{"compound": "GeSnS2Te2", "space_group": "#164", "method": "rev-vdW-DF2", "remark": "doubtful", "density of states N(E) averaged over approximately EF ± 0.2 eV [states/eV per atom]": 0.521}
{"compound": "TiCu3", "space_group": "#221", "method": "r2SCAN", "density of states N(E) averaged over approximately EF ± 0.2 eV [states/eV per atom]": 1.201, "average Fermi velocity [10⁵ m/s]": 2.682, "DOS spin polarization near EF [%]": 41.50, "elastic modulus C12 [GPa]": 140.4, "elastic modulus C44 [GPa]": 56.32, "largest atomic spin magnetic moment [μ_B]": 0.996}
{"compound": "Ag6Co", "space_group": "#148", "method": "EAM (force field)", "elastic modulus C44 [GPa]": 32.10, "Poisson's ratio (Voigt–Reuss–Hill average)": 0.353, "longitudinal wave speed cL in a polycrystal [km s⁻¹]": 4.000, "polycrystalline shear wave velocity [km s⁻¹]": 1.904, "Debye temperature from elastic constants [K]": 251.7}
{"compound": "CuSn4", "space_group": "#152", "method": "PET-OMat-S (machine-learned potential)", "K0 [GPa]": 46}
{"compound": "Mg2CdS2Te", "space_group": "#36", "system": "+4.5% (001) biaxial strain", "method": "GLLB-SC", "hole eff. mass (directional harmonic avg.) [m0]": 1.275}
{"compound": "NiRh7Pd2", "space_group": "#5", "system": "-0.8% (001) biaxial strain", "method": "PBEsol", "mean atomic volume [Å³/atom]": 13.3}
{"compound": "AuGaO2", "space_group": "#194", "method": "r2SCAN", "lowest optical phonon frequency at Γ (imaginary shown as negative) [1/cm]": 30.43}
{"compound": "Mg3Cd2HgTe6", "space_group": "Cm", "method": "LDA", "hole eff. mass (directional harmonic avg.) [m0]": 0.265}
{"compound": "GaAl5P5As", "space_group": "#156", "system": "-2.4% (0001) biaxial strain", "method": "r2SCAN", "calculated VBM–CBM gap [eV]": 1.28}
{"compound": "Zn4TeSSe2", "space_group": "Cm", "system": "+1.2% uniaxial strain along [010]", "method": "PET-OMat-S (machine-learned potential)", "mean atomic volume [Å³/atom]": 24.3}
{"compound": "GeCO4", "space_group": "#82", "method": "MACE-MPA-0 (machine-learned potential)", "K0 [GPa]": 45}
{"compound": "CO2", "space_group": "P42/mnm", "system": "at 1 GPa", "method": "mBEEF", "CBM effective mass [m0]": 0.72}
{"compound": "Mn3Ge", "space_group": "#221", "method": "PET-OMat-S (machine-learned potential)", "K0 [GPa]": 165, "lab value": "Mn3Ge (hexagonal kagome, antiferromagnetic, P63/mmc): bulk modulus = 65.9 GPa (single crystal, 300 K, resonant ultrasound spectroscopy)"}
{"compound": "Ca4SiGe3", "space_group": "#8", "method": "r2SCAN", "density of states N(E) averaged over approximately EF ± 0.2 eV [states/eV per atom]": 0.378, "VRH shear modulus G [GPa]": 38.88, "VRH Young's modulus [GPa]": 93.66, "Poisson's ratio (Voigt–Reuss–Hill average)": 0.204, "longitudinal wave speed cL in a polycrystal [km s⁻¹]": 5.501, "polycrystalline shear wave velocity [km s⁻¹]": 3.353}
{"compound": "NiAgSn2", "space_group": "#11", "system": "ε = -4.5% along [010], all other strain components zero", "method": "HSE06", "calculated VBM–CBM gap [eV]": 0.00}
{"compound": "PbBeZn2Te4", "space_group": "#156", "method": "PET-OMat-S+D3(BJ) (machine-learned potential)", "mean atomic volume [Å³/atom]": 30.0}
{"compound": "Nb3WC2N2", "space_group": "#156", "method": "LDA", "reflectivity R(λ = 589 nm) [%]": 48.28, "refractive index at a wavelength of 589 nm": 4.546, "k at 589 nm": 2.099, "refractive index at a wavelength of 193 nm": 2.195, "k at 193 nm": 2.357}
{"compound": "Au7Ge", "space_group": "Fm-3m", "method": "LDA", "remark": "doubtful: it includes the strain energy of another functional's geometry", "formation energy per atom [eV atom⁻¹]": 0.05}
{"compound": "TaPt2Al3", "space_group": "#123", "method": "PBEsol", "mean atomic volume [Å³/atom]": 15.0}
{"compound": "ScNi2Ga7", "space_group": "I4/mmm", "method": "PBEsol", "density of states N(E) averaged over approximately EF ± 0.2 eV [states/eV per atom]": 0.277}
{"compound": "C6H10INO2", "space_group": "#2", "system": "P = 2 GPa", "method": "PET-OMat-S+D3(BJ) (machine-learned potential)", "mean atomic volume [Å³/atom]": 8.8, "lab value": "C6H10INO2 (P-1) at ambient pressure: volume = 10.57 Å³/atom (293 K, diffraction)"}
{"compound": "OsO2F4", "space_group": "#169", "method": "HSE06+D3(BJ)", "calculated VBM–CBM gap [eV]": 3.85}
{"compound": "A15 Mo3Si", "space_group": "Pm-3n", "method": "LAK", "formation energy per atom [eV atom⁻¹]": -0.29, "lab value": "formation enthalpy = -116.3 kJ/mol (cubic, 298 K)"}
{"compound": "orthorhombic tridymite (SiO2)", "space_group": "#20", "system": "ε = +2% along [100], all other strain components zero", "method": "r2SCAN", "CBM effective mass [m0]": 0.56, "lab value": "SiO2 (amorphous): electron mass = 0.5 m_e (film, tunnelling effective mass, thermally grown thin oxide, Fowler-Nordheim tunnelling)"}